Task: estimate the PBEsol result for Cd₃Mg₃S₄Se₂ [P3m1].
Answer: static relative permittivity 8.3

Q: What does PET-OMat-S+D3(BJ) (machine-learned potential) give for C₂ZnN₂ [I4̄2d]?
A: The volume is 20.8 A^3/atom.

Q: What does HSE06+D3 give for C₃H₇NO₂ [P1̄] (external pressure of 2 GPa)?
A: The volume is 7.8 A^3/atom.
Experiment gives C3H7NO2 (P-1) at ambient pressure a volume of 9.91 Å³/atom (diffraction).

Q: What does HSE06 give for La₂S₂HF [Pmmn]?
A: The volume is 18.8 A^3/atom.

Q: What does PET-OMAD-S (machine-learned potential) give for PbBa₂Br₃I₃ [P6̄2c]?
A: The frequency of the highest optical mode at Γ in the computed cell is 125.5 cm⁻¹ and the energy relative to the P6̄2m ordering is -2.030 meV atom⁻¹.

Q: What does PBEsol give for Al₂PAs [R3m] (biaxially strained by -2.4% in the (101̄0) plane)?
A: The theoretical energy band gap is 1.00 eV.

Q: What does PBEsol give for Co₅Lu [P6/mmm]?
A: The formation energy per atom is -0.10 eV atom⁻¹.

Q: What does WC give for B1 indium mononitride ((001) biaxial strain, ε∥ = -2.4%, ε⊥ = 0)?
A: The ΔE vs. the undeformed cell is 19.91 meV atom⁻¹ and the mean in-plane stress (negative in compression) is -11.34 GPa.

Task: estimate the PBEsol result for Mg4Hf4Cu3AgCd4 [P-43m].
Answer: volume 18.1 A^3/atom

Task: estimate the MACE-MPA-0 (machine-learned potential) result for rocksalt gallium monophosphide [Fm3̄m].
Answer: polycrystalline longitudinal sound velocity 5.771 km/s, transverse elastic wave velocity in the polycrystal 3.341 km/s and elastic-constant Debye temperature TD 430.8 K
Experimentally, GaP (F-43m) has a longitudinal speed of sound of 6.32 km/s (298 K) and a transverse speed of sound of 3.75 km/s. Experimentally, GaP (zincblende, F-43m) has a Debye temperature of 468 K.

Task: estimate the r2SCAN result for Pd₃V [Pm3̄m] (+4.5% strain applied along the [001] axis).
Answer: volume 14.9 A^3/atom
As measured, unstrained Pd3V (I4/mmm) has a volume of 14.34 Å³/atom (diffraction).

Task: estimate the PBEsol result for Pb₂NiSr [Cmcm] (external pressure of 4.5 GPa).
Answer: density of states within about 0.2 eV of the Fermi energy 0.554 states/eV per atom

Task: estimate the HSE06 result for Sn₂CdMgPb₂Se₆ [C2] (biaxially strained by -1.5% in the (010) plane).
Answer: maximum distance from Se to its first-shell neighbors 3.208 angstrom and (010) out-of-plane strain 1.231 %

Task: estimate the HSE06 result for Si₅CSn₄ [R3m] (external pressure of 1.5 GPa).
Answer: density of states within about 0.2 eV of the Fermi energy 0.030 states/eV per atom

Task: estimate the r2SCAN result for Pb₂Sn₄Se₃Te₃ [P2/m] (external pressure of 2 GPa).
Answer: cell length a 7.522 angstrom, b-axis length 4.367 angstrom, unit-cell edge length c 10.72 angstrom, mass per unit volume 7.114 g/cm³, average nearest-neighbor distance ⟨dNN⟩ 3.039 angstrom and Pb-site bond length averaged over the 6 nearest neighbours 3.132 angstrom

Q: What does TM give for Pt3Si [C2/m] (-1% biaxial strain in the (100) plane)?
A: The density of states within about 0.2 eV of the Fermi energy is 0.217 states/eV per atom.